## rock salt titanium nitride (#225), substitutional C on the N site, site fraction 1/16
LDA results
remark: doubtful: it includes the strain energy of another functional's geometry
substitutional energy: 2.37 eV

## Ti2CN (#164), substitutional Hf on the Ti site, Hf doping level: 12.5%
GGA-PBEsol results
density of electronic states g(E) within roughly 0.4 eV on either side of the Fermi level: 0.408 states/eV per atom

## alpha-cristobalite silica (#96)
GGA-PBEsol results
formation energy: -2.77 eV per atom
measured: formation enthalpy -216.9 kcal/mol, or -3.135 eV/atom (α-cristobalite, 298 K)

## SnTiSe4 (#156)
PBE+D3(BJ) results
lattice parameter a: 3.672 angstrom
unit-cell edge length c: 12.03 angstrom

## GeBi2Te4 (#166), neutral Bi-site vacancy, supercell of 28 atoms
rev-vdW-DF2 results
average nearest-neighbor outward relaxation at the defect site: -0.039 angstrom
largest atomic shift in the host crystal: 0.253 angstrom

## FeCrAs (100) surface (#129), film thickness 3.6 Å
GGA-PBEsol results
surface energy: 1.81 J/m^2

## TiSnS4 (P3m1), Sb substituting for Sn, 1 in 4
LDA results
remark: doubtful: it includes the strain energy of another functional's geometry
substitutional energy: 0.96 eV

## BaH2 (Pnma)
GGA-PBEsol results
mean atomic volume: 17.8 Å³ per atom
measured: volume 18.54 Å³/atom (diffraction)

## AgCo (#187)
GGA-PBEsol results
bulk modulus: 156 GPa

## Mg5S3Se2 (010) surface (#8), film thickness 8.2 Å
r²SCAN results
remark: doubtful: it includes the strain energy of another functional's geometry
surface energy: 0.61 J/m^2

## CdMgSe2 (11-20) surface (#160), film thickness 10.8 Å
PBE+D3(BJ) results
valence band maximum below the vacuum level: 5.92 eV

## SrAg2Ga (R-3m), Ca substituting for Sr, 25% Ca
optB88-vdW results
density of electronic states g(E) within roughly 0.4 eV on either side of the Fermi level: 0.475 states/eV per atom

## Ge3Si (10-11) surface (#166), 6.8 Å thick hydrogen-passivated film
GGA-PBEsol results
valence band maximum below the vacuum level: 4.73 eV

## α-Ga4GeO8 (#12), neutral O-site vacancy (next to 1 Ga and 2 Ge), supercell of 26 atoms
GGA-PBE results
computed largest spacing between adjacent energy levels near the Fermi level: 2.460 eV
computed highest occupied to lowest unoccupied eigenvalue gap: 2.460 eV

## zinc blende SiGe (110) surface (#216), 11.8 Å thick hydrogen-passivated film
optB88-vdW results
valence band maximum below the vacuum level: 4.61 eV

## Te6O11Br2 (#63)
r²SCAN+D3(BJ) results
lattice parameter a: 11.84 angstrom
lattice parameter b: 6.897 angstrom
unit-cell edge length c: 15.56 angstrom
measured: a = 11.816, b = 6.88, c = 15.823 Å (diffraction, on the paper's own axes)